[GGA-PBEsol] BaAl2TiO6 in P21/m: formation energy = -2.8 eV per atom
[GGA-PBE] Al2PSb in P-4m2: volume = 25 Å³ per atom
[PET-OMAD-S (machine-learned potential)] Cd2MgSSe2 in Imm2, under biaxial strain of -1.2% in the (001) plane: volume = 26 Å³ per atom
[r2SCAN+rVV10] CuFeC2O6 in R-3, on the lattice of MnFeC2O6: largest spin moment on one atom = 3.820 μB
[GGA-PBE] RuSnBa2O6 in Fm-3m: net magnetic moment = 0.2 μB per atom
[rev-vdW-DF2] GeSb2Te4, atomically thin sheet: mean distance to the nearest neighbour = 2.981 Å, height between the outermost atoms = 11.15 Å, lattice constant a = 4.238 Å, mean distance from the Te site to its first shell of neighbours = 3.040 Å
[GGA-PBE] Al6InPAs6 in Imm2, with the lattice vectors of GaAl6PAs6: mean distance to the nearest neighbour = 2.454 Å, mean distance from the In site to its 4 nearest neighbours = 2.604 Å
[rev-vdW-DF2] beta-SnS in Cmcm: formation energy = -0.6 eV per atom [expt.: SnS (Pnma): formation enthalpy = -100 kJ/mol (298 K)]
[MEAM (force field)] PtCu5 in C2/m, +1% uniaxial strain along [001], other dimensions held: energy relative to the unstrained cell = 0.846 meV/atom, uniaxial stress, positive in tension = 2.117 GPa
[GGA-PBE] byströmite (MgSb2O6), under biaxial strain of +3% in the (001) plane (remark: without LO-TO splitting): highest zone-center phonon frequency = 697 cm⁻¹
[GGA-PBE] Tl3Ni12Dy in P4/mmm: volume = 14 Å³ per atom
[mBJ] SnSi2O6 in C2, at a pressure of 6 GPa: theoretical band gap = 5.6 eV
[MACE-MPA-0 (machine-learned potential)] Y2O3 in P21/m, +0.75% biaxial strain in the (010) plane: volume = 14 Å³ per atom [expt.: unstrained Y2O3 (Ia-3): volume = 14.89 Å³/atom (diffraction)]
[GGA-PBEsol] cubic CdTe in F-43m (remark: without LO-TO splitting): highest zone-center phonon frequency = 142 cm⁻¹ [expt.: highest zone-centre phonon = 141 cm⁻¹ (Raman scattering)]
[LAK] GaInAsSb in Pmm2, under biaxial strain of +1.5% in the (001) plane: energy relative to the unstrained cell = 3.200 meV/atom, mean in-plane stress, positive in tension = 0.955 GPa
[rSCAN] BiCu3P2Cl2 in Fmm2, at a pressure of 3 GPa: theoretical band gap = 0.5 eV
[GGA-PBEsol] B2 RuAl in Pm-3m, -3% biaxial strain in the (001) plane: lowest optical phonon at the zone centre (negative if imaginary) = 335.4 cm⁻¹
[PET-MAD-S 1.6 (machine-learned potential)] Bi in Pmma, initial structure: P2/m: energy relative to the Pmma structure = 0.000 meV/atom
[r2SCAN+D3(BJ)] Na3SI in R3m: volume = 28 Å³ per atom
[r²SCAN] Hg3Mg in Pm-3m: lattice constant a = 4.478 Å, density = 11.58 g/cm³, mean distance to the nearest neighbour = 3.167 Å
[GGA-PBEsol] Ga5SbSe9, atomically thin sheet (remark: doubtful): mean electron effective mass = 0.32 electron masses
[GGA-PBE] HfZrSn2Se8 in C2, -3% biaxial strain in the (010) plane, other dimensions held (remark: doubtful): hole mass (harmonic mean over directions) = 0.592 m_e
[GGA-PBEsol] Al4InN5 in R3m: lowest optical phonon at the zone centre (negative if imaginary) = 78.67 cm⁻¹, mean electronic relative permittivity = 5.292, long-wavelength refractive index (mean over directions) = 2.300 [expt.: Al0.8In0.2N (alloy, P63mc): electronic permittivity = 4.57 (film, in the basal plane, 300 K, spectroscopic ellipsometry)]
[CHGNet 0.3.0 (machine-learned potential)] MoW2Si6 in C222, under biaxial strain of +1% in the (001) plane (remark: without LO-TO splitting): highest zone-center phonon frequency = 307 cm⁻¹
[MACE-MPA-0 (machine-learned potential)] LaSrAgTeO6 in F-43m (remark: without LO-TO splitting): highest zone-center phonon frequency = 667 cm⁻¹
[rev-vdW-DF2] Sn2SSe in Amm2, -1% biaxial strain in the (001) plane: lattice constant a = 4.152 Å, lattice constant b = 4.144 Å, lattice constant c = 11.65 Å, density = 5.772 g/cm³, mean distance to the nearest neighbour = 2.679 Å, shortest distance from Se to its first shell of neighbours = 2.747 Å
[GGA-PBEsol] Ga3Sc2YN6 in C2, under biaxial strain of +1.5% in the (010) plane: lattice constant a = 5.599 Å, lattice constant b = 9.216 Å, lattice constant c = 5.572 Å, density = 5.843 g/cm³, mean distance to the nearest neighbour = 2.134 Å, shortest distance from N to its first shell of neighbours = 2.057 Å
[GGA-PBE] TaZrC2 in R-3m: formation energy = -0.8 eV per atom
[r²SCAN] Mo2Zr2C3Si in P63mc: formation energy = -0.5 eV per atom
[PET-OMat-S (machine-learned potential)] NiTaSi in F-43m: lowest optical phonon at the zone centre (negative if imaginary) = 229.3 cm⁻¹
[r²SCAN] In6AgNi5 in Pmmm, applied [100]–[010] shear of +3%: density of states within about 0.4 eV of the Fermi level = 0.501 states/eV per atom
[MACE-MPA-0 (machine-learned potential)] GeSi5 in C2/m, -4.5% uniaxial strain parallel to [010]: energy relative to the unstrained cell = 17.66 meV/atom, uniaxial stress, positive in tension = -5.828 GPa